Computed values

MgCNi3 (Pm-3m) by r2SCAN+rVV10 (remark: doubtful: it includes the strain energy of another functional's geometry) => ΔEf -0.12 eV/atom
Al₃In₂N₅ (R3m, rhombohedral) by PBEsol => density ρ 5.099 g/cm³, nearest-neighbor distance averaged over all atoms 1.932 Å, lattice parameter a 3.258 Å, c 40.46 Å, mean bond length between the In site and its 4 nearest neighbours 2.108 Å
MnZn2Te3 (Cm) by PBE => minimum distance from Te to its nearest neighbors 2.676 Å, longest Te–X distance (X = first-shell neighbor) 2.723 Å
BiFIn₂ (P4/nmm, tetragonal) by PBEsol => density ρ 7.657 g/cm³, nearest-neighbor distance averaged over all atoms 2.776 Å, lattice parameter a 4.031 Å, c 12.21 Å, mean bond length between the Bi site and its 5 nearest neighbours 3.108 Å
antifluorite Mg₂Sn (Fm-3m, cubic), +4.5% shear strain between [001] and [110] by optB88-vdW (remark: doubtful: differences from other cells or methods may come from unequal k-meshes, smearings or other settings; without LO-TO splitting) => highest phonon wavenumber at q = 0 (without LO–TO splitting) 233 cm^-1 [expt.: unstrained Mg2Sn (antifluorite, Fm-3m): highest zone-centre phonon = 221 cm⁻¹ (ceramic, 300 K, Raman spectroscopy)]
Cu3In2AlO6 (C2/m), +2% uniaxial strain along [100], other dimensions held by PBEsol (remark: doubtful) => hole eff. mass (directional harmonic avg.) 3.159 m_e
HgS₆Te₂Zn₇ (P3m1, trigonal) by SevenNet-0 (machine-learned potential) => B0 58 GPa
Mo₂Se₃Te (P3m1, trigonal), +1.6% biaxial strain in the (0001) plane, other dimensions held by LDA => hole eff. mass (directional harmonic avg.) 1.067 m_e
Pb₂SSe (P2₁/m, monoclinic) by PBE (remark: doubtful) => hole eff. mass (directional harmonic avg.) 0.140 m_e
KO₆ScTi₂ (Amm2, orthorhombic), on the lattice of KScZr2O6 by PW91 => hole eff. mass (directional harmonic avg.) 1.806 m_e
Sc2In2AlN5 (R3m) by PBEsol => hole eff. mass (directional harmonic avg.) 0.562 m_e
B₆La (Pm-3m, cubic) by PBE => lowest zone-center optical phonon frequency (negative if imaginary) 183.0 cm^-1
GaInSe₂, sheet, +0.75% biaxial strain in its plane by rev-vdW-DF2 (remark: doubtful) => E_vac − E_CBM 4.91 eV
Lu₅Sn₃ (P6₃/mcm, hexagonal) by PBEsol => elastic tensor component C44 47.44 GPa, ν (Hill average) 0.219, polycrystalline longitudinal elastic wave velocity vl 3.755 km s⁻¹, S-wave velocity of the polycrystalline material 2.254 km s⁻¹, Debye characteristic temperature from elastic data 252.6 K
Au₃In₅SbSn₃ (Amm2, orthorhombic) by MACE-MPA-0 (machine-learned potential) => lowest zone-center optical phonon frequency (negative if imaginary) 17.78 cm^-1
HfMo₂N₃ (P6₃/mmc, hexagonal) by r2SCAN+rVV10 => electronic DOS in a window of about ±0.4 eV centered on the Fermi energy 0.328 states/eV per atom